Simulation summary

formula	space group	system	method	remark	result	experiment
NbV₃CN₃	P3m1, no. 156	in the NbMo₃CN₃ lattice	DFT (PBEsol)	-	DOS near EF (about ±0.2 eV) 0.733 states/eV per atom	-
WMo8	I4/mmm	-	r2SCAN meta-GGA	-	DOS near EF (about ±0.2 eV) 0.544 states/eV per atom	-
B1 HfN	-	-	DFT (PBEsol)	-	DOS near EF (about ±0.2 eV) 0.298 states/eV per atom; average vF 11.01 10⁵ m/s; VRH shear modulus G 170.3 GPa; isotropic Young's modulus in the Voigt–Reuss–Hill (VRH) scheme 428.2 GPa; single-crystal elastic constant C11 657.0 GPa; single-crystal elastic constant C12 112.1 GPa	shear modulus 141 GPa (isotropic average), Young's modulus 411 GPa (rock salt), C11 679 GPa (295 K, neutron scattering), C12 119 GPa (295 K, neutron scattering)
scandium hafnium gold silicide (ScHfAu₄Si₂)	Amm2, no. 38	ε_biax = -2.4% in the (001) plane	HSE12s+SOC	-	DOS near EF (about ±0.2 eV) 0.210 states/eV per atom	-
ruthenium hydride (RuH₃)	Pm3̄m, no. 221	-	rSCAN	-	DOS near EF (about ±0.2 eV) 0.340 states/eV per atom; average vF 5.897 10⁵ m/s	-
hafnium oxide (Hf₂O)	P3̄m1, no. 164	-	DFT-LDA	-	DOS near EF (about ±0.2 eV) 0.267 states/eV per atom; average vF 5.652 10⁵ m/s	-
ordered Sr₀.₅Ca₁.₅Ge₃	Pm, no. 6	-	r²SCAN-L	-	DOS near EF (about ±0.2 eV) 0.208 states/eV per atom	-
ThSi2-type YSi2	I41/amd	-0.5% biaxial strain in the (110) plane	HSE06 hybrid DFT	-	DOS near EF (about ±0.2 eV) 0.278 states/eV per atom; total energy per atom referenced to zero strain 0.632 meV per atom; mean biaxial stress (tension positive) -0.981 GPa	-
HfSnS₂Te₂	P3̄m1, no. 164	ε_biax = -1% in the (0001) plane	HSE06+D3(BJ)	-	DOS near EF (about ±0.2 eV) 0.142 states/eV per atom	-
TaAl2	Fddd	-	DFT (PBEsol)	-	DOS near EF (about ±0.2 eV) 0.993 states/eV per atom; energy per atom referenced to the P6422 structure -23.23 meV per atom	-
Y4SeTe5	C2/m	+2.4% biaxial strain in the (010) plane	SG4	-	DOS near EF (about ±0.2 eV) 0.147 states/eV per atom	-
Mn₂FeAl intermetallic	Fm3̄m, no. 225	-	TM	not the ground state	DOS near EF (about ±0.2 eV) 0.762 states/eV per atom; average vF 1.590 10⁵ m/s; spin polarization near the Fermi level 59.49 %; maximum local spin moment 2.722 μ_B	-
niobium molybdenum sulfide (NbMo₂S₄)	C2/m, no. 12	-	HSE06 hybrid DFT	-	DOS near EF (about ±0.2 eV) 0.162 states/eV per atom	-
TiNbCd₈ intermetallic	P4/m, no. 83	in the TiNbAu₈ lattice	r2SCAN meta-GGA	-	DOS near EF (about ±0.2 eV) 0.573 states/eV per atom; spin polarization near the Fermi level 23.68 %; maximum local spin moment 1.438 μ_B	-
Ag₂CuAl₅ intermetallic	Cmmm, no. 65	ε_biax = -2.25% in the (010) plane	rev-vdW-DF2	-	DOS near EF (about ±0.2 eV) 0.335 states/eV per atom	-
PtAg₂CuAl₄ intermetallic	P3m1, no. 156	-	HSE06 hybrid DFT	-	DOS near EF (about ±0.2 eV) 0.151 states/eV per atom	-
cadmium tin telluride (Cd₃SnTe₄)	Pm3̄m, no. 221	+2.25% shear deformation between [110] and [001]	r2SCAN meta-GGA	-	DOS near EF (about ±0.2 eV) 0.174 states/eV per atom; total energy per atom referenced to zero strain 0.957 meV per atom; shear stress component 0.474 GPa	-
copper tin telluride (Cu₂SnTe₃)	Imm2, no. 44	external pressure of 2 GPa	WC	-	DOS near EF (about ±0.2 eV) 0.129 states/eV per atom	-
NiIr₅ intermetallic	Cmmm, no. 65	-	DFT (PBEsol)	-	DOS near EF (about ±0.2 eV) 1.259 states/eV per atom	-
cobalt nickel germanide (CoNi₂Ge)	P4/mmm, no. 123	in the CoNi₂Sn lattice	optB88-vdW+SOC	-	DOS near EF (about ±0.2 eV) 0.928 states/eV per atom; maximum local spin moment 0.795 μ_B; largest single-atom μ_orb (magnitude) 0.077 μ_B	-
tin manganese chromium oxide (SnMnCrO₆)	P312, no. 149	-	DFT (PBEsol)	-	DOS near EF (about ±0.2 eV) 0.501 states/eV per atom; spin polarization near the Fermi level 97.88 %; maximum local spin moment 2.672 μ_B	-
sodium neodymium oxide (NaNdO₂)	R3̄m, no. 166	-	DFT (PBEsol)	-	DOS near EF (about ±0.2 eV) 1.083 states/eV per atom; average vF 0.720 10⁵ m/s; spin polarization near the Fermi level 100 %; maximum local spin moment 2.837 μ_B	-
Ti₃S₃Se₂Te	P3m1, no. 156	in the Mo₃S₃Se₂Te lattice	r²SCAN+D3(BJ)	-	DOS near EF (about ±0.2 eV) 0.522 states/eV per atom	-
Fe₂Pd₂Ni₅ intermetallic	C2/m, no. 12	ε_biax = +3% in the (010) plane	DFT (PBEsol)	-	DOS near EF (about ±0.2 eV) 0.858 states/eV per atom; spin polarization near the Fermi level -62.08 %; maximum local spin moment 2.919 μ_B; total energy per atom referenced to zero strain 12.14 meV per atom; mean biaxial stress (tension positive) 5.064 GPa	-
WRu₂Co intermetallic	R3̄m, no. 166	in the WMo₂Co lattice	DFT (PBEsol)	-	DOS near EF (about ±0.2 eV) 1.222 states/eV per atom; average vF 3.486 10⁵ m/s; spin polarization near the Fermi level -29.68 %; maximum local spin moment 1.856 μ_B	-
Lu₂IrCo intermetallic	P4/mmm, no. 123	-	DFT-LDA	-	DOS near EF (about ±0.2 eV) 0.465 states/eV per atom; average vF 3.554 10⁵ m/s; maximum local spin moment 0.000 μ_B	-
Pt₅Ni₄ intermetallic	C2/m, no. 12	-	DFT (PBEsol)	-	DOS near EF (about ±0.2 eV) 1.622 states/eV per atom; spin polarization near the Fermi level -39.16 %; maximum local spin moment 0.667 μ_B	-
HfPd₅ intermetallic	Cmmm, no. 65	-	HSE06 hybrid DFT	-	DOS near EF (about ±0.2 eV) 0.208 states/eV per atom	-
Sc₂NAs	R3̄m, no. 166	-	OFR2	-	DOS near EF (about ±0.2 eV) 0.265 states/eV per atom; average vF 5.436 10⁵ m/s	-
B₃N₂As	P3m1, no. 156	-	DFT (PBEsol)	-	DOS near EF (about ±0.2 eV) 0.107 states/eV per atom	-
cesium lanthanum ruthenium oxide (Cs₂LaRuO₆)	Fm3̄m, no. 225	-	SCAN	-	DOS near EF (about ±0.2 eV) 0.592 states/eV per atom	-
LaPdCuZn intermetallic	R3m, no. 160	-	DFT (PBEsol)	-	DOS near EF (about ±0.2 eV) 0.604 states/eV per atom; average vF 4.898 10⁵ m/s	-